{"formula": "WMo2AlN4", "sg": "P3m1", "xc": "r2SCAN+SOC", "E_f [eV/atom]": -0.49}
{"formula": "GaAl2P2As", "sg": "Imm2", "xc": "PET-OMAD-S (machine-learned potential)", "E_f [eV/atom]": -0.47}
{"formula": "Ti3TaNb2Mo3Al3", "sg": "Cmm2", "xc": "optB88-vdW", "remark": "doubtful: it includes the strain energy of another functional's geometry", "E_f [eV/atom]": -0.28}
{"formula": "Ga2AlAsSb2", "sg": "I-4m2", "xc": "LDA", "E_f [eV/atom]": 0.02}
{"formula": "K2Na2HgAs2", "sg": "R-3m", "xc": "PBEsol", "E_f [eV/atom]": -0.38}
{"formula": "MgPb3Se3Te", "sg": "R3m", "xc": "HSE06", "E_f [eV/atom]": -0.64}
{"formula": "NiCuAl2", "sg": "Fm-3m", "xc": "HSE06", "E_f [eV/atom]": -0.49}
{"formula": "Y2NiGa", "sg": "P4/mmm", "xc": "r²SCAN", "E_f [eV/atom]": -0.50}
{"formula": "Sn2Ge4Si3C3", "sg": "P1", "xc": "r²SCAN", "E_f [eV/atom]": 0.59}
{"formula": "BaMnSnSb", "sg": "Cmcm", "xc": "LDA", "remark": "doubtful: it includes the strain energy of another functional's geometry", "E_f [eV/atom]": -0.22}
{"formula": "BaCaAg2P2", "sg": "P-3m1", "xc": "r2SCAN-L", "E_f [eV/atom]": -0.81}
{"formula": "Ti2Mo2CN", "sg": "Imm2", "xc": "MACE-MPA-0 (machine-learned potential)", "E_f [eV/atom]": -0.64}
{"formula": "Fr2NbSeBr5", "sg": "I4mm", "xc": "r²SCAN", "E_f [eV/atom]": -1.59}
{"formula": "FeGaGe", "sg": "F-43m", "xc": "RPA@r2SCAN", "E_f [eV/atom]": 0.09}
{"formula": "Ca2OTe", "sg": "P4/nmm", "xc": "MACE-MPA-0 (machine-learned potential)", "E_f [eV/atom]": -2.32}
{"formula": "B2 ScZn", "sg": "Pm-3m", "xc": "r2SCAN+SOC", "E_f [eV/atom]": -0.43, "experimental value": "formation enthalpy = -83 kJ/mol (298 K, high-temperature direct synthesis calorimetry)"}
{"formula": "Na2ScO6Cl", "sg": "R-3", "xc": "PBEsol", "E_f [eV/atom]": -1.14}
{"formula": "HfIr4Al3", "sg": "P4/mmm", "xc": "HSE06", "remark": "doubtful: it includes the strain energy of another functional's geometry", "E_f [eV/atom]": -1.14}
{"formula": "RbCaIrH6", "sg": "F-43m", "xc": "r²SCAN", "E_f [eV/atom]": -0.54}
{"formula": "Nb2WB6", "sg": "R-3m", "xc": "SCAN+rVV10", "E_f [eV/atom]": -0.48}
{"formula": "Rb2YScSeS3", "sg": "Pm", "xc": "HSE06", "E_f [eV/atom]": -1.96}
{"formula": "VNi5", "sg": "P-62m", "xc": "r²SCAN", "E_f [eV/atom]": -0.10}
{"formula": "WTi4C5", "sg": "I4/m", "xc": "HSE06", "remark": "doubtful: it includes the strain energy of another functional's geometry", "E_f [eV/atom]": -0.87}
{"formula": "scheelite hafnium germanate", "xc": "PBEsol", "E_f [eV/atom]": -2.67}
{"formula": "Mg2CdO3", "sg": "P-6m2", "xc": "MACE-MPA-0 (machine-learned potential)", "E_f [eV/atom]": -2.13}
{"formula": "MoIrGeSi", "sg": "Cmmm", "xc": "optPBE-vdW", "E_f [eV/atom]": -0.12}
{"formula": "MgPt2In", "sg": "I4/mmm", "xc": "HSE06", "E_f [eV/atom]": -0.84}
{"formula": "SrAg2PbCl6", "sg": "R-3", "xc": "r²SCAN", "E_f [eV/atom]": -1.49}
{"formula": "YZnP", "sg": "P-6m2", "xc": "LDA", "E_f [eV/atom]": -0.94}
{"formula": "V2PdCuS4", "sg": "P-3m1", "xc": "PBEsol", "E_f [eV/atom]": -0.79}
{"formula": "MgGeBi2", "sg": "I-42d", "xc": "r²SCAN", "E_f [eV/atom]": 0.04}
{"formula": "dipotassium oxide", "sg": "Pnma", "xc": "MACE-MPA-0 (machine-learned potential)", "E_f [eV/atom]": -1.07, "experimental value": "K2O (Fm-3m): formation enthalpy = -361.5 kJ/mol, or -1.249 eV/atom (298 K)"}